Benchmark for GdCuIn (P-62m)

### Lattice constant a
| source | value | notes |
|---|---|---|
| DFT-PBEsol | 7.376 Å | calculated |
| measured | 7.463 Å | - |

### Lattice constant c
| source | value | notes |
|---|---|---|
| DFT-PBEsol | 3.95 Å | calculated |
| measured | 3.996 Å | - |